Computed values

Q: What does LDA give for a (11-20) slab of alpha-NiS (3.4 Å film)?
A: The E_surf is 0.47 J m⁻².

Q: What does GGA-PBE give for NiCuIn intermetallic (P3m1) (remark: doubtful: it includes the strain energy of another functional's geometry)?
A: The formation enthalpy is 0.09 eV/atom.

Task: estimate the GGA-PBE result for a (100) slab of Fe3Co2Pd intermetallic (Cmmm) (8.0 Å film).
Answer: E_surf 1.93 J m⁻²

Task: estimate the HSE06@PBE result for a (0001) film of Rh2S3 (about 8 Å thick).
Answer: VBM depth below vacuum 5.62 eV

Q: What does HSE06 give for a Mn_Zn center in MgCd2ZnS4 (magnesium cadmium zinc sulfide) (P3m1) (1 in 4)?
A: The theoretical largest Eg near the Fermi energy is 2.597 eV, the theoretical ε(lowest unoccupied) − ε(highest occupied) is 2.597 eV, the net spin magnetization integrated over the cell is 5 Bohr magnetons and the largest local spin magnetic moment μ_spin is 4.489 Bohr magnetons.

Task: estimate the HSE06 result for a (11-20) slab of Ga2AlN3 (gallium aluminum nitride) (P3m1) (6.4 Å film).
Answer: VBM depth below vacuum 6.54 eV

When GaSe (phase not stated) is measured, the electron affinity is 3.35 eV.
Q: What does r²SCAN+D3(BJ) give for a two-dimensional crystal of 4H-GaSe (2 layers)?
A: The CBM depth below vacuum is 3.66 eV.

In experiments on P3N5 (Imm2), the volume is 9.25 Å³/atom (diffraction).
Q: What does PBE+D4 give for γ-P3N5?
A: The volume per atom is 9.2 A^3/atom.

Task: estimate the GGA-PBEsol result for a neutral In vacancy (site 1 of 2) in In2GaSb3 (P3m1) (24-atom cell).
Answer: mean density of states in a window of roughly ±0.4 eV centred on EF 0.350 states/eV per atom

Q: What does PBE+D3(BJ) give for an I_S center (site 3 of 5) in Hf3ZrS5Se3 (Pm) (1 in 10)?
A: The lattice constant a is 6.332 Å, the b is 3.663 Å, the c-axis length is 12.10 Å, the ⟨d⟩ from the doped site to its 3 NNs is 2.934 Å and the atomic volume change ΔΩ/Ω0 is 3.004 %.

Q: What does rigid-ion Morse (force field) give for a (001) slab of K2NiF4-type Ba2ZrO4 (20.2 Å film)?
A: The E_surf is 0.62 J m⁻².

Task: estimate the r²SCAN result for a two-dimensional crystal of LiNH2O3 (P21/c) (2 layers) (remark: doubtful).
Answer: directionally averaged hole effective mass (harmonic mean) 3.731 m_0

Q: What does GGA-PBEsol give for a (010) slab of VW2CN2 (Amm2) (8.5 Å film)?
A: The mean nearest-neighbour (NN) spacing is 2.075 Å, the slab thickness between the outermost nuclei is 7.006 Å and the minimum nearest-neighbour distance is 1.961 Å.

When OsB2 (Pmmn) is measured, a = 2.872, b = 4.684, c = 4.096 Å (diffraction, on the paper's own axes) and the density is 12.83 g/cm³ (orthorhombic, theoretical density from lattice).
Q: What does GGA-PBEsol give for orthorhombic OsB2 (Pmmn)?
A: The lattice constant a is 2.868 Å, the b is 4.678 Å, the c-axis length is 4.069 Å, the calculated density is 12.89 g/cm^3, the mean nearest-neighbour (NN) spacing is 1.937 Å and the minimum nearest-neighbour distance is 1.820 Å.

When AlN (P63mc) is measured, the ionisation energy is 9.5 eV (air-exposed epitaxial film, unchanged after sputter and anneal, synchrotron ARUPS).
Task: estimate the PBE+D3 result for a (10-10) slab of layered hexagonal AlN (5.7 Å film).
Answer: VBM depth below vacuum 5.02 eV

Q: What does GGA-PBE give for Pd substituting for Au in LaAuAl3 (I4mm) (1 in 5)?
A: The substitution energy is -0.23 eV.

Q: What does GGA-PBEsol give for a Hg_In center in beta-Sn-type InSb (under -1% of biaxial strain in the (001) plane, 6.25% Hg)?
A: The lattice constant a is 5.750 Å, the c-axis length is 3.202 Å, the ⟨d⟩ from the doped site to its 6 NNs is 3.020 Å and the atomic volume change ΔΩ/Ω0 is 0.320 %.

Q: What does GGA-PBE give for Mg2MnB6 (magnesium manganese boride) (C2/m)?
A: The mean density of states in a window of roughly ±0.2 eV centred on EF is 0.293 states/eV per atom, the spin polarisation near the Fermi level is 0.49 % and the largest local spin magnetic moment μ_spin is 2.693 Bohr magnetons.

Q: What does LDA give for a (010) slab of HfSiO4 (Cmmm) (6.5 Å film) (remark: doubtful: it includes the strain energy of another functional's geometry)?
A: The E_surf is 1.43 J m⁻².

Task: estimate the GGA-PBEsol result for Bi substituting for Mo (next to 4 S and 2 Se) in a sheet of MoSSe (8.33% Bi).
Answer: VBM depth below vacuum 5.33 eV

Q: What does GGA-PBEsol give for ordered Mo0.5W0.5B4 (P-1)?
A: The volume per atom is 8.4 A^3/atom.

Q: What does r²SCAN give for a (11-20) slab of HfMoN2 (hafnium molybdenum nitride) (P-6m2) (7.3 Å film)?
A: The mean density of states in a window of roughly ±0.2 eV centred on EF is 0.553 states/eV per atom.

Q: What does LDA give for a two-dimensional crystal of In6TeSSe4 (Cm) (2 layers) (remark: doubtful)?
A: The CBM depth below vacuum is 4.72 eV.

Experimentally, Rb2SnBr3Cl3 (alloy, Fm-3m) has an optical gap of 3.14 eV (diffuse reflectance).
Q: What does HSEsol give for Rb2SnBr3Cl3 (Fmm2)?
A: The theoretical energy band gap is 2.71 eV.